DFT results

optB88-vdW run on Sr₂In (P31m) finished: density of states within about 0.4 eV of the Fermi level = 0.956 states/eV per atom
mBEEF run on Ag₃In₄Sn (P3m1) (remark: doubtful) finished: density of states within about 0.4 eV of the Fermi level = 0.357 states/eV per atom
HSE run on Sc5MoN6 (C2/m), P substituting for N (site 2 of 2), 1 in 18 (remark: doubtful: the cells may differ in a second way, such as a distortion that only some of them made, so their differences needn't come from the stated change) finished: density of states within about 0.4 eV of the Fermi level = 0.171 states/eV per atom
rMS-RPBEl run on 1T-VSe2 (P-3m1), In substituting for V, 1 in 9 finished: density of states within about 0.4 eV of the Fermi level = 0.494 states/eV per atom, spin polarisation near the Fermi level = 49.09 %
r2SCAN+SOC run on SrZn₄Ge₃ (P4/mmm), neutral Zn self-interstitial, 32 atoms per supercell finished: density of states within about 0.4 eV of the Fermi level = 0.208 states/eV per atom
HSE run on ZrTi3N4 (I4/mmm), C substituting for N (next to 4 Ti and 2 Zr), 1 in 16 finished: density of states within about 0.4 eV of the Fermi level = 0.295 states/eV per atom
r2SCAN+SOC run on HfRhNiZn (I-4m2) finished: density of states within about 0.4 eV of the Fermi level = 0.367 states/eV per atom
GGA-PBEsol run on Ni₆In₂SnSb (P6̄m2) finished: density of states within about 0.4 eV of the Fermi level = 0.604 states/eV per atom
r²SCAN run on ordered Si₄Sn₁.₅Ge₁.₅C (C2) finished: density of states within about 0.4 eV of the Fermi level = 0.092 states/eV per atom, energy of mixing from Si4CGe3 and Si4CSn3 in the Pmm2 structure = 24.61 meV/atom
r2SCAN+SOC run on TaW₂Mo₄ (I4mm), neutral W-site vacancy (8-fold site), 35 atoms per supercell finished: density of states within about 0.4 eV of the Fermi level = 0.551 states/eV per atom
BEEF-vdW run on Ti7Al (Fm-3m), neutral Al vacancy, 32-atom cell finished: density of states within about 0.4 eV of the Fermi level = 1.614 states/eV per atom
GGA-PBEsol run on Hf₂GaC (R3̄m), neutral Hf-site vacancy, 28 atoms per supercell finished: density of states within about 0.4 eV of the Fermi level = 0.427 states/eV per atom
MS-B86bl run on SrCa₂YSe₄ (P2/m) finished: density of states within about 0.4 eV of the Fermi level = 0.269 states/eV per atom
GGA-PBEsol run on Ta₃Ru (P4/mmm), Fe dopant on a Ru site, 1 of 8 replaced finished: density of states within about 0.4 eV of the Fermi level = 0.580 states/eV per atom, spin polarisation near the Fermi level = 3.80 %, net spin moment of the cell = 0.430 μB, largest spin moment on one atom = 0.860 μB
HSE run on Rh₈CoNi (P2/m) finished: density of states within about 0.4 eV of the Fermi level = 0.748 states/eV per atom, spin polarisation near the Fermi level = -0.98 %, largest spin moment on one atom = 2.468 μB
r²SCAN run on AgCu₂ (I4/mmm) finished: density of states within about 0.4 eV of the Fermi level = 0.288 states/eV per atom
DFT-LDA run on 4Hc-tantalum diselenide, Ge dopant on a Se site (site 2 of 4), Ge doping level: 12.5% finished: density of states within about 0.4 eV of the Fermi level = 0.617 states/eV per atom
r²SCAN run on rock-salt HfC (Fm-3m), Ir substituting for Hf, 1 in 16 finished: density of states within about 0.4 eV of the Fermi level = 0.232 states/eV per atom
r²SCAN run on Ag₂AuIn₂Sb₂ (P1̄) finished: density of states within about 0.4 eV of the Fermi level = 0.340 states/eV per atom
HISS run on ordered LaCoGe₀.₅Si₀.₅ (P4mm) finished: density of states within about 0.4 eV of the Fermi level = 0.407 states/eV per atom, spin polarisation near the Fermi level = 1.11 %, largest spin moment on one atom = 1.806 μB
HSE run on Ti₂NiAl (I4/mmm), neutral Al-site vacancy, 32 atoms per supercell finished: density of states within about 0.4 eV of the Fermi level = 0.688 states/eV per atom
OFR2 run on FeB (I41/amd) finished: density of states within about 0.4 eV of the Fermi level = 0.602 states/eV per atom, spin polarisation near the Fermi level = -43.55 %, largest spin moment on one atom = 1.628 μB [experiment: FeB (Pnma): ordered moment = 1.1 μB (for Fe, 4 K, magnetisation)]
rVV10 run on NbMo₃S₃Se₅ (Cm), Te dopant on a Se site (site 3 of 5), 1 of 10 replaced finished: density of states within about 0.4 eV of the Fermi level = 0.383 states/eV per atom
HSE12 run on Ir₂ZnAl (P4/mmm), neutral Ir-site vacancy, 32 atoms per supercell finished: density of states within about 0.4 eV of the Fermi level = 0.232 states/eV per atom
GGA-PBEsol run on C15 TaV₂ (Fd3̄m), Bi dopant on a Ta site, Bi doping level: 25% finished: density of states within about 0.4 eV of the Fermi level = 1.047 states/eV per atom
LAK run on Fe₂PtPdSiGe (P4mm) finished: density of states within about 0.4 eV of the Fermi level = 0.609 states/eV per atom, spin polarisation near the Fermi level = -51.97 %, largest spin moment on one atom = 2.538 μB
vdW-DF2 run on MgNi2O4 (C2/m), Zn substituting for Ni (site 1 of 3), 1 in 8 (remark: doubtful: the average over energy may be far from the value at the Fermi level itself, and can even change the other way) finished: density of states within about 0.4 eV of the Fermi level = 0.298 states/eV per atom
r2SCAN+D3(BJ)+SOC run on Ba₃Rh₇B₂ (C2/m) finished: density of states within about 0.4 eV of the Fermi level = 0.755 states/eV per atom
HSE run on YCuAl (P31m), Pb dopant on an Al site, 1 of 9 replaced finished: density of states within about 0.4 eV of the Fermi level = 0.428 states/eV per atom
GGA-PBEsol run on Fe₂GaSi (P4/mmm), As dopant on a Si site, 1 of 8 replaced (remark: doubtful) finished: density of states within about 0.4 eV of the Fermi level = 0.799 states/eV per atom, net spin moment of the cell = 0.000 μB, largest spin moment on one atom = 0.000 μB
HSE run on Ti₂NbRu₆Al₃ (P3̄m1) finished: density of states within about 0.4 eV of the Fermi level = 0.558 states/eV per atom
AM05 run on YbFe2 (P63/mmc), Co substituting for Fe (site 1 of 2), 12.5% Co (remark: 4f moments left out) finished: density of states within about 0.4 eV of the Fermi level = 1.198 states/eV per atom, spin polarisation near the Fermi level = -33.36 %, net spin moment of the cell = 13.76 μB, largest spin moment on one atom = 1.894 μB